{"compound": "ilmenite-type nickel titanate", "system": "+4.5% uniaxial strain along [1-100]", "method": "rigid-ion Morse (force field)", "remark": "not the ground state", "average volume per atom [Å³ per atom]": 10.6, "lab value": "unstrained NiTiO3 (R-3): volume 10.11 Å³/atom (diffraction)"}
{"compound": "PdMgF6", "space_group": "Fm-3m", "method": "HSE", "average volume per atom [Å³ per atom]": 14.5, "lab value": "PdMgF6 (R-3): volume 12.06 Å³/atom (diffraction)"}
{"compound": "NbTl2FrSe2S2", "space_group": "Fmm2", "method": "r²SCAN+D3(BJ)-ATM", "average volume per atom [Å³ per atom]": 32.8}
{"compound": "B19 TiPt", "space_group": "Pmma", "system": "+4.5% uniaxial strain along [001]", "method": "LAK", "average volume per atom [Å³ per atom]": 16.2, "lab value": "unstrained TiPt (Pm-3m): volume 16.26 Å³/atom (diffraction)"}
{"compound": "CaSrBr2", "space_group": "R-3m", "system": "+3% uniaxial strain along [1-100]", "method": "GGA-PBEsol", "average volume per atom [Å³ per atom]": 38.5}
{"compound": "Ta4P4TeSe3", "space_group": "C2", "method": "r²SCAN", "average volume per atom [Å³ per atom]": 18.1}
{"compound": "Al2PtNi2Ca", "space_group": "Cmmm", "method": "GAM", "average volume per atom [Å³ per atom]": 16.1}
{"compound": "Mo2WSe2Te4", "space_group": "P3m1", "system": "-1% biaxial strain in the (0001) plane", "method": "r²SCAN+rVV10+SOC", "average volume per atom [Å³ per atom]": 24.2}
{"compound": "zinc-blende manganese(II) oxide", "method": "GGA-PBEsol", "average volume per atom [Å³ per atom]": 13.1, "lab value": "MnO (Fm-3m): volume 10.97 Å³/atom (diffraction)"}
{"compound": "SiGe", "space_group": "P-6m2", "method": "HSE", "average volume per atom [Å³ per atom]": 21.4}
{"compound": "AuSr2P", "space_group": "Fm-3m", "method": "rMS-RPBEl", "average volume per atom [Å³ per atom]": 27.4}
{"compound": "La3SnP4", "space_group": "Pm-3m", "method": "SCAN", "average volume per atom [Å³ per atom]": 26.9}
{"compound": "Cd2SSe", "space_group": "P63mc", "method": "Stillinger-Weber (force field)", "average volume per atom [Å³ per atom]": 26.2}
{"compound": "Rb2K3AgO2Te", "space_group": "Pmm2", "system": "+1% biaxial strain in the (100) plane", "method": "GGA-PBEsol", "average volume per atom [Å³ per atom]": 31.3}
{"compound": "SbNO", "space_group": "I212121", "method": "r²SCAN+D3(BJ)", "average volume per atom [Å³ per atom]": 19.3}
{"compound": "In2Bi3AgAu2", "space_group": "C222", "method": "SevenNet-l3i5 (machine-learned potential)", "remark": "doubtful: it relaxed to a cell whose proportions differ from the given one's by over 8%", "average volume per atom [Å³ per atom]": 26.0}
{"compound": "SnGe2Sb2Te6", "space_group": "R3m", "system": "at 2 GPa", "method": "rVV10", "average volume per atom [Å³ per atom]": 30.8}
{"compound": "NbTiHfGe", "space_group": "P4mm", "method": "GGA-PBEsol", "average volume per atom [Å³ per atom]": 17.2}
{"compound": "GaIn5N6", "space_group": "P31m", "method": "HSE", "average volume per atom [Å³ per atom]": 14.7}
{"compound": "Ca2SrNSb", "space_group": "P4/mmm", "method": "GGA-PBEsol", "average volume per atom [Å³ per atom]": 23.8}
{"compound": "SnZn2GeAs4", "space_group": "I-4", "method": "r²SCAN", "average volume per atom [Å³ per atom]": 23.9}
{"compound": "hexabromodisilane (SiBr3)", "space_group": "R-3", "method": "rVV10", "average volume per atom [Å³ per atom]": 32.6, "lab value": "SiBr3 (C2/m): volume 33.76 Å³/atom (173 K, diffraction)"}
{"compound": "Ga3Rh", "space_group": "Pm-3m", "method": "DFT-LDA", "average volume per atom [Å³ per atom]": 14.4, "lab value": "Ga3Rh (Cmc21): volume 15.56 Å³/atom (diffraction)"}
{"compound": "ScGe2SbSe4S", "space_group": "Cm", "method": "HSE12+SOC", "average volume per atom [Å³ per atom]": 25.5}
{"compound": "InAl4N5", "space_group": "Imm2", "system": "-1% biaxial strain in the (001) plane", "method": "PET-MAD-S 1.6 (machine-learned potential)", "average volume per atom [Å³ per atom]": 11.2}
{"compound": "hexagonal diamond Si", "space_group": "P63/mmc", "method": "DFT-LDA", "average volume per atom [Å³ per atom]": 19.9, "lab value": "Si (Fd-3m): volume 20.02 Å³/atom (diffraction)"}
{"compound": "AuLiBa2As2", "space_group": "P-6m2", "method": "PET-OMat-S (machine-learned potential)", "average volume per atom [Å³ per atom]": 28.0}
{"compound": "TiAl3-type InPd3", "system": "at 2.5 GPa", "method": "r²SCAN", "average volume per atom [Å³ per atom]": 15.7}
{"compound": "SrCaMgAsBi", "space_group": "Cmc21", "method": "DFT-LDA", "average volume per atom [Å³ per atom]": 28.5}
{"compound": "NbTaHfC2", "space_group": "C2", "method": "r²SCAN+SOC", "average volume per atom [Å³ per atom]": 13.8}
{"compound": "Zr3Sn", "space_group": "P63/mmc", "method": "PET-OMAD-S (machine-learned potential)", "average volume per atom [Å³ per atom]": 21.5, "lab value": "Zr3Sn (Pm-3n): volume 22.31 Å³/atom (diffraction)"}
{"compound": "cubic cadmium sulfide", "space_group": "F-43m", "method": "r²SCAN+rVV10", "average volume per atom [Å³ per atom]": 25.2, "lab value": "volume 24.81 Å³/atom (diffraction)"}